Computed values

SevenNet-l3i5 (machine-learned potential) predicts that Hf5N5O2 in C2/m has an enthalpy of formation of -2.14 eV atom⁻¹.

PBEsol gives CaCo$_{2}$As$_{2}$ in I4/mmm, #139 an enthalpy of formation of -0.63 eV atom⁻¹.

MACE-MPA-0 (machine-learned potential) gives KLaPdO$_{3}$ in C2/m, #12 an enthalpy of formation of -2.12 eV atom⁻¹.

r2SCAN gives karrooite (MgTi$_{2}$O$_{5}$) (remark: doubtful: it includes the strain energy of another functional's geometry) an enthalpy of formation of -3.29 eV atom⁻¹. As measured, it has a formation enthalpy of -2509 kJ/mol (298 K, NIST-JANAF thermochemical tables).

PBE gives La$_{4}$TeS$_{3}$O$_{4}$ in Cm, #8 an enthalpy of formation of -2.59 eV atom⁻¹.

LDA predicts that CoNi$_{2}$B$_{3}$ in C2/m, #12 (remark: doubtful: it includes the strain energy of another functional's geometry) has an enthalpy of formation of -0.33 eV atom⁻¹.

r2SCAN predicts that ordered Hf$_{0.5}$Ti$_{0.5}$SiGe in P2, #3 has an enthalpy of formation of -0.43 eV atom⁻¹.

MACE-MPA-0 (machine-learned potential) gives EuAg$_{3}$Au$_{2}$ in Cmmm, #65 an enthalpy of formation of -0.30 eV atom⁻¹.

PBE gives HfMn$_{5}$As$_{4}$ in Cm, #8 (remark: doubtful: it includes the strain energy of another functional's geometry) an enthalpy of formation of -0.29 eV atom⁻¹.

PBEsol predicts that ordered Al$_{0.25}$In$_{0.5}$Ga$_{0.25}$P$_{0.25}$As$_{0.75}$ in Pm, #6 has an enthalpy of formation of -0.28 eV atom⁻¹.

r2SCAN+D3(BJ) gives TiBr$_{3}$Cl in C2, #5 an enthalpy of formation of -1.63 eV atom⁻¹.

r2SCAN+SOC gives TaW$_{3}$GeSi$_{7}$ in Cm, #8 (remark: doubtful: it includes the strain energy of another functional's geometry) an enthalpy of formation of -0.25 eV atom⁻¹.

AM05 predicts that AgPtNi2Cd3Sn3 in Pm (remark: doubtful: it includes the strain energy of another functional's geometry) has an enthalpy of formation of -0.14 eV atom⁻¹.

PET-MAD-S 1.6 (machine-learned potential) gives ordered In$_{1.5}$Ga$_{0.5}$AsN in Pm, #6 an enthalpy of formation of -0.15 eV atom⁻¹.

PBEsol gives Y$_{4}$Sb$_{2}$S$_{3}$ in P-6m2, #187 an enthalpy of formation of -1.57 eV atom⁻¹.

PBE gives ordered ZrGe$_{0.5}$Si$_{1.5}$N$_{4}$ in C2/m, #12 an enthalpy of formation of -0.63 eV atom⁻¹.